With PBEsol, we obtain for SnCu₂Sb (P6̄m2, no. 187) a resistivity at 300 K of 9 μΩ cm. With PBEsol, we obtain for ZrTaC₂ (P6̄m2, no. 187) (on the lattice of ZrWC2) a resistivity at 300 K of 39 μΩ cm. Calculations on titanium (Ti) (Fm3̄m, no. 225) (-0.8% biaxial strain in the (111) plane) with r2SCAN yield a resistivity at 300 K of 39 μΩ cm. In experiments on unstrained Ti (P63/mmc), the resistivity is 42 μΩ cm (293 K, handbook value). Calculations on HfZrCN (P3m1, no. 156) with PBEsol yield a resistivity at 300 K of 26 μΩ cm.